First-principles data

GdKS₂ (space group R3̄m) by revPBE0 (remark: doubtful: the k-points may have missed a band edge, or a crossing of bands) => calculated band gap 3.83 eV; vs experiment: GdKS2 (R-3m): band gap = 3.76 eV (doped, band edge in photoluminescence excitation)
BaPb₂Te₂Se (space group Immm), on the lattice of SrPb2Te2Se by RS-DDH => calculated band gap 1.52 eV
MoPd₃Si₅ (space group P3m1) by mBEEF => calculated band gap 0.00 eV
Fe₂MnPd (space group Fm3̄m), at 5 GPa by vdW-DF-cx => calculated band gap 0.00 eV
PbPd₆Bi (space group Amm2) by HSE06 => calculated band gap 0.00 eV
HfSnSe₂Te₂ (space group Pm), -2% biaxial strain in the (001) plane by LDA => calculated band gap 0.00 eV
LaGa (space group Pm3̄m) by HSE06 => calculated band gap 0.00 eV
KN₃ (space group R3̄m) by HSEsol => calculated band gap 5.47 eV
Zn₂Sn₂GeO₈ (space group C2/m) by HSE06 => calculated band gap 3.30 eV
CdGe₂ (space group R3̄m) by HSE06 => calculated band gap 0.00 eV
Sr₂Pd₃Ag₄ (space group Fmmm) by HSE06 => calculated band gap 0.00 eV
KCaNb₂O₆ (space group Cmmm), +1.5% shear strain between [010] and [001] by BEEF-vdW => calculated band gap 0.00 eV